Au3Cu (Pm-3m), Au-site Al (Al_Au), sublattice concentration 1/24 by PBEsol => electronic density of states near the Fermi level (within about 0.4 eV) 0.310 states/eV per atom
Co3Ni8 (C2/m) by PBEsol => electronic density of states near the Fermi level (within about 0.4 eV) 1.267 states/eV per atom, spin polarization near the Fermi level -67.70 %, VRH shear modulus G 117.2 GPa, VRH-averaged elastic modulus E 301.3 GPa, maximum atom-resolved spin moment 1.727 μ_B, Poisson's ratio from the Hill-averaged bulk and shear moduli 0.285
ScTaFe4 (F-43m) by BEEF-vdW => electronic density of states near the Fermi level (within about 0.4 eV) 0.849 states/eV per atom, spin polarization near the Fermi level -8.46 %, maximum atom-resolved spin moment 1.957 μ_B [measured: ScTaFe4 (alloy, P63/mmc): ordered moment = 0.38 μB (for Fe, 1.5 K, neutron powder diffraction)]
Hf2V3Co (R-3m) by r²SCAN+rVV10+SOC => electronic density of states near the Fermi level (within about 0.4 eV) 0.890 states/eV per atom
CaPt2B2C (I4/mmm), neutral C-on-B antisite (C_B), supercell of 30 atoms by optB88-vdW => electronic density of states near the Fermi level (within about 0.4 eV) 0.188 states/eV per atom
Nb2V3Fe (R-3m), Fe-site Co (Co_Fe), sublattice concentration 1/4 by r2SCAN => electronic density of states near the Fermi level (within about 0.4 eV) 1.008 states/eV per atom
LiCu2Si (Fm-3m), Cu-site Fe (Fe_Cu), sublattice concentration 1/16 by r²SCAN+rVV10 => electronic density of states near the Fermi level (within about 0.4 eV) 0.224 states/eV per atom, spin polarization near the Fermi level -5.20 %, maximum atom-resolved spin moment 2.350 μ_B
Nb4V3C2N5 (Imm2) by PBEsol => electronic density of states near the Fermi level (within about 0.4 eV) 0.592 states/eV per atom, spin polarization near the Fermi level 8.11 %, maximum atom-resolved spin moment 0.702 μ_B